Calculated properties

## PbSrHf2O6 (space group #25)
MACE-MPA-0 (machine-learned potential) results
G_VRH: 69.60 GPa
Hill-averaged Young's modulus: 180.6 GPa
Voigt-Reuss-Hill Poisson ratio ν_VRH: 0.297
longitudinal sound velocity vl (polycrystalline): 5.297 km/s
transverse sound velocity vt of the polycrystalline aggregate: 2.844 km/s
θD^el: 388.3 K

## Y2Al5N7 (space group R-3m)
PET-MAD-S 1.6 (machine-learned potential) results
G_VRH: 141.1 GPa
Hill-averaged Young's modulus: 347.2 GPa
elastic stiffness c11: 419.7 GPa
elastic stiffness c12: 148.8 GPa
elastic stiffness c13: 65.84 GPa
elastic stiffness c33: 530.7 GPa

## indium mononitride (InN)
DFT (PBE) results
G_VRH: 53.19 GPa
Hill-averaged Young's modulus: 139.2 GPa
elastic stiffness c11: 199.7 GPa
elastic stiffness c12: 92.55 GPa
elastic stiffness c13: 75.35 GPa
elastic stiffness c33: 205.6 GPa
expt.: C12 = 104 GPa (298 K); InN (P63mc): C11 = 225 GPa (film, grazing-incidence inelastic x-ray scattering), C13 = 108 GPa (film, grazing-incidence inelastic x-ray scattering), C33 = 265 GPa (film, grazing-incidence inelastic x-ray scattering)

## lanthanum platinum bismuthide (LaPtBi) (space group #216), using the DyPtBi cell parameters
MACE-MPA-0 (machine-learned potential) results
G_VRH: 36.61 GPa
Hill-averaged Young's modulus: 100.8 GPa
elastic stiffness c11: 205.1 GPa
elastic stiffness c12: 100.8 GPa
elastic stiffness c44: 28.79 GPa
Voigt-Reuss-Hill Poisson ratio ν_VRH: 0.376

## tin monocarbide (SnC) (space group #186)
DFT (PBE) results
G_VRH: 85.52 GPa
Hill-averaged Young's modulus: 208.3 GPa
elastic stiffness c11: 246.6 GPa
elastic stiffness c12: 75.08 GPa
elastic stiffness c13: 47.01 GPa

## SrZn2Ga2 (space group #129)
SevenNet-l3i5 (machine-learned potential) results
G_VRH: 15.63 GPa
Hill-averaged Young's modulus: 42.45 GPa
elastic stiffness c11: 69.37 GPa
elastic stiffness c12: 32.28 GPa
elastic stiffness c13: 41.79 GPa
elastic stiffness c33: 81.23 GPa

## Sc2YN3 (space group #164)
SevenNet-0 (machine-learned potential) results
G_VRH: 102.6 GPa
Hill-averaged Young's modulus: 260.8 GPa
elastic stiffness c11: 325.1 GPa
elastic stiffness c12: 126.8 GPa
elastic stiffness c13: 119.4 GPa
elastic stiffness c33: 327.6 GPa

## ZrCd3 (space group #221)
PET-MAD-S 1.6 (machine-learned potential) results
G_VRH: 21.41 GPa
Hill-averaged Young's modulus: 58.39 GPa
elastic stiffness c11: 78.90 GPa
elastic stiffness c12: 67.86 GPa
elastic stiffness c44: 48.05 GPa
Voigt-Reuss-Hill Poisson ratio ν_VRH: 0.364

## Si4Ge3C (space group #215)
PET-MAD-S 1.6 (machine-learned potential) results
G_VRH: 65.73 GPa
Hill-averaged Young's modulus: 162.3 GPa
elastic stiffness c11: 164.9 GPa
elastic stiffness c12: 70.28 GPa
elastic stiffness c44: 81.94 GPa

## TaZn2 (space group #65)
PET-OMat-S (machine-learned potential) results
G_VRH: 78.88 GPa
Hill-averaged Young's modulus: 196.5 GPa

## Mg14SiPb (space group #38)
SevenNet-l3i5 (machine-learned potential) results
G_VRH: 9.14 GPa
Hill-averaged Young's modulus: 25.33 GPa
Voigt-Reuss-Hill Poisson ratio ν_VRH: 0.385
longitudinal sound velocity vl (polycrystalline): 4.316 km/s
transverse sound velocity vt of the polycrystalline aggregate: 1.865 km/s
θD^el: 221.5 K

## RbAu3S2 (space group #12)
MACE-MPA-0 (machine-learned potential) results
G_VRH: 6.58 GPa
Hill-averaged Young's modulus: 17.00 GPa
Voigt-Reuss-Hill Poisson ratio ν_VRH: 0.293
longitudinal sound velocity vl (polycrystalline): 1.819 km/s
transverse sound velocity vt of the polycrystalline aggregate: 0.985 km/s
θD^el: 105.0 K

## YPb3 (space group #221)
PET-MAD-S 1.6 (machine-learned potential) results
G_VRH: 6.89 GPa
Hill-averaged Young's modulus: 19.81 GPa
elastic stiffness c11: 54.78 GPa
elastic stiffness c12: 50.41 GPa
elastic stiffness c44: 14.14 GPa
Voigt-Reuss-Hill Poisson ratio ν_VRH: 0.436

## ordered ZnSe0.25Te0.75 (space group #160)
PET-MAD-S 1.6 (machine-learned potential) results
G_VRH: 25.13 GPa
Hill-averaged Young's modulus: 64.49 GPa
elastic stiffness c11: 87.73 GPa
elastic stiffness c12: 32.33 GPa
elastic stiffness c13: 27.96 GPa
elastic stiffness c33: 94.64 GPa

## wurtzite magnesium monosulfide, Cmc21 symmetry before relaxation
MACE-MPA-0 (machine-learned potential) results
G_VRH: 19.25 GPa
Hill-averaged Young's modulus: 51.69 GPa
E − E_rocksalt: -0.74 meV per atom
Voigt-Reuss-Hill Poisson ratio ν_VRH: 0.342
longitudinal sound velocity vl (polycrystalline): 6.311 km/s
transverse sound velocity vt of the polycrystalline aggregate: 3.089 km/s

## cubic Li3Bi (space group Fm-3m)
DFT-LDA results
G_VRH: 25.14 GPa
Hill-averaged Young's modulus: 60.16 GPa
elastic stiffness c11: 45.74 GPa
elastic stiffness c12: 26.69 GPa
elastic stiffness c44: 47.01 GPa